Within PET-MAD-S 1.6 (machine-learned potential), AlB2-type HfB2 (P6/mmm) (remark: without LO-TO splitting) is found to have a highest zone-center phonon of 753 cm-1.
hexagonal La₂O₃ (P3̄m1) was studied in PET-OMAD-S (machine-learned potential) (remark: doubtful: it relaxed to a cell whose proportions differ from the given one's by over 8%; without LO-TO splitting), where its highest zone-center phonon equals 355 cm-1. When it is measured, the highest zone-centre phonon is 408 cm⁻¹ (single crystal, Raman spectroscopy).
Within DFT-PBEsol, YAlN₂ (P3m1) (6 GPa) (remark: without LO-TO splitting) is found to have a highest zone-center phonon of 738 cm-1.
RbLuS₂ (R3̄m) was studied in PET-OMAD-S (machine-learned potential) (remark: without LO-TO splitting), where its highest zone-center phonon equals 267 cm-1.
Within DFT-PBEsol, ilmenite NaSbO₃ (R3̄) (remark: without LO-TO splitting) is found to have a highest zone-center phonon of 642 cm-1.
Within PET-MAD-S 1.6 (machine-learned potential), CdPbSe2 (P-4m2) (remark: without LO-TO splitting) is found to have a highest zone-center phonon of 156 cm-1.
ordered Sc₀.₅Al₀.₅N (P3m1) (biaxially strained by +0.8% in the (0001) plane) was studied in SevenNet-l3i5 (machine-learned potential) (remark: without LO-TO splitting), where its highest zone-center phonon equals 689 cm-1.
Within DFT-PBEsol, cooperite (PtS) (8 GPa) (remark: without LO-TO splitting) is found to have a highest zone-center phonon of 509 cm-1.
CdSnF₆ (R3̄) was studied in PET-OMAD-S (machine-learned potential) (remark: without LO-TO splitting), where its highest zone-center phonon equals 585 cm-1.
Within DFT-PBE, ordered AlP₀.₇₅As₀.₂₅ (P4̄m2) (remark: without LO-TO splitting) is found to have a highest zone-center phonon of 451 cm-1.
iron pyrite (FeS₂) was studied in DFT-PBEsol (remark: without LO-TO splitting), where its highest zone-center phonon equals 441 cm-1. As measured, it has a highest zone-centre phonon of 430 cm⁻¹ (pyrite, cubic, single crystal, 300 K, micro-Raman).
Sc3AgN (Pm-3m) was studied in PET-MAD-S 1.6 (machine-learned potential) (remark: without LO-TO splitting), where its highest zone-center phonon equals 469 cm-1.
Within DFT-PBEsol, NiAl3 (P-6m2) (remark: without LO-TO splitting) is found to have a highest zone-center phonon of 354 cm-1.
AgCu2Ge (Fm-3m) was studied in PET-OMat-S (machine-learned potential) (remark: without LO-TO splitting), where its highest zone-center phonon equals 165 cm-1.
Within DFT-PBEsol, rock-salt PbTe (biaxially strained by +0.75% in the (001) plane) (remark: without LO-TO splitting) is found to have a highest zone-center phonon of 45 cm-1. Experiment gives unstrained PbTe (rocksalt, Fm-3m) a highest zone-centre phonon of 25.81 cm⁻¹ (single crystal, 100 K, inelastic neutron scattering).
Within PET-MAD-S 1.6 (machine-learned potential), HgBe2P2 (P-3m1) (remark: without LO-TO splitting) is found to have a highest zone-center phonon of 468 cm-1.